Experimentally, unstrained Zn3P2 (P42/nmc) has a volume of 18.59 Å³/atom (diffraction).
Task: estimate the PET-OMAD-S+D3(BJ) (machine-learned potential) result for alpha-Zn3P2 (space group P42/nmc) (-3% biaxial strain in the (001) plane).
Answer: average volume per atom 16.8 Å^3/atom

Task: estimate the r2SCAN result for Cr4Mn2CAs (space group P-3m1, No. 164).
Answer: average volume per atom 11.3 Å^3/atom

Task: estimate the LDA result for Al2TeO6 (space group P-31m, No. 162) (-3% isotropic strain within the (11-20) plane).
Answer: me* 0.38 m_0

Task: estimate the HSE06 result for Y4Co2Sn5 (space group C2/m) (+0.5% biaxial strain in the (010) plane).
Answer: density of states within about 0.4 eV of the Fermi energy 0.432 states/eV per atom, energy difference ΔE with respect to the unstrained lattice 0.568 meV/atom and half-trace of the in-plane stress tensor (compression negative) 0.737 GPa